PBE+D3(BJ) predicts that NbReS$_2$Se$_2$ (space group No. 187) (at 6 GPa) has a mean atomic volume of 17.4 Å³ per atom.
MACE-MPA-0 (machine-learned potential) predicts that ordered Ta$_{0.5}$Nb$_{0.5}$ (space group No. 221) has a polycrystalline longitudinal sound velocity of 4.016 km s⁻¹, a shear sound speed (polycrystalline) of 1.272 km s⁻¹ and an elastic Debye temperature θ$_D$ of 163.8 K. In experiments on Ta0.5Nb0.5 (alloy, Im-3m), the Debye temperature is 239 K (calorimetric, T³ term of normal-state heat capacity).
GGA-PBE gives FeNi$_2$O$_4$ (space group No. 227) (-0.8% biaxial strain in the (001) plane) (remark: doubtful) a ρ$_{calc}$ of 5.926 g/cm3, an avg. NN distance r$_{NN}$ of 1.859 Å, a d$_{min}$(O–first shell) of 1.808 Å, a maximum first-shell bond length around oxygen of 2.009 Å and an ε$_⊥$ (normal to the (001) plane) of 1.255 %.
DFT-LDA predicts that Ba$_2$ZrSnO$_6$ (space group No. 225) has a frequency of the lowest Γ-point optical mode (negative values denote imaginary frequencies) of 58.86 1/cm.
PBE+U predicts that GdIn$_3$Ga$_6$Al (space group No. 167) has a mean atomic volume of 22.9 Å³ per atom.
rev-vdW-DF2 predicts that Sc$_2$Ge$_2$Te$_5$ (space group No. 164) has a mean atomic volume of 28.5 Å³ per atom.
HSE06@PBE gives 2H-ZnS (+3% uniaxial strain along [1-100], other dimensions held) a calculated E$_g$ (direct) of 3.027 eV. Measurements on unstrained ZnS (2H, P63mc) find a band gap of 3.91 eV (2 K, gap at Gamma).
r2SCAN+D3(BJ) predicts that TaPtS$_4$ (space group No. 10) (at 0.5 GPa) has a maximum first-shell bond length around tantalum of 2.475 Å and a relative volume variation of -1.387 %.
PBE0@PBE gives ordered CsPbCl$_{0.5}$Br$_{2.5}$ (space group No. 42) a calculated E$_g$ (direct) of 3.029 eV.
MACE-MPA-0 (machine-learned potential) gives Ti$_3$Si (space group No. 86) a mean atomic volume of 16.2 Å³ per atom.
GGA-PBEsol gives Al$_4$Cl$_7$ (space group No. 166) (at 4 GPa) a calculated electronic band gap of 2.28 eV.
PBE+D3(BJ) predicts that Li$_2$PbGeS$_4$ (space group No. 82) has a directionally averaged hole effective mass (harmonic mean) of 0.954 m0.